Simulation summary

We ran r²SCAN+rVV10 on cubic MnCoNiMg (F$\bar{4}$3m) and found that its net moment is 1.16 μB per atom.
When orthorhombic SrLaFe (Cmcm) is calculated with PBEsol, the net moment is 0.29 μB per atom.
We ran HSE06 on CsCl-type iron monoaluminide and found that its net moment is 1.27 μB per atom.
We ran HSE06 on trigonal SrFeIrSe$_6$ (P312) and found that its net moment is 0.33 μB per atom.
When D019 Fe$_3$Ga ((10$\bar{1}$0)-plane biaxial strain: -1.6%) is calculated with MS-B86bl, the net moment is 1.70 μB per atom.
When orthorhombic NiFe (Cmmm) is calculated with PBEsol, the net moment is 1.60 μB per atom. When NiFe (alloy, Fm-3m) is measured, the saturation moment per atom is 1.64 μB (magnetic induction).
When YBaCuFeO5 (P4mm) (+2% uniaxial strain along [001], other dimensions held) is calculated with HSE06 (remark: not the ground state), the net moment is 0.67 μB per atom.
When tetragonal Mn$_2$InAl (P4/mmm) is calculated with rev-vdW-DF2, the net moment is 1.20 μB per atom.
We ran r²SCAN+rVV10 on K2CoF2Br2 (C2/m) (+2% biaxial strain in the (001) plane, other dimensions held) (remark: doubtful: the cell isn't fully relaxed) and found that its net moment is 0.43 μB per atom.
When LiFeHf2O6 (R3) (on the lattice of LiFeTi2O6) is calculated with PBEsol, the net moment is 0.50 μB per atom.
When tetragonal AgMnSe$_2$ (I$\bar{4}$2d) is calculated with BEEF-vdW (remark: not the ground state), the net moment is 0.00 μB per atom.
When monoclinic SrMoF$_6$ (C2/m) ((100)-plane biaxial strain: +1.5%) is calculated with PBEsol, the net moment is 0.25 μB per atom.
We ran HSE06+D3(BJ) on tetragonal VMnSe$_2$ (P$\bar{4}$m2) and found that its net moment is 0.00 μB per atom.
When cubic CrMn$_2$Ni (Fm$\bar{3}$m) ((001)-plane biaxial strain: +3.6%) is calculated with r2SCAN, the net moment is 3.01 μB per atom.
When trigonal V$_4$IBr$_7$ (P3m1) is calculated with rVV10 (remark: not the ground state), the net moment is 1.00 μB per atom.
We ran optB88-vdW on Fe3PtPd2 (Cmmm) and found that its net moment is 1.62 μB per atom.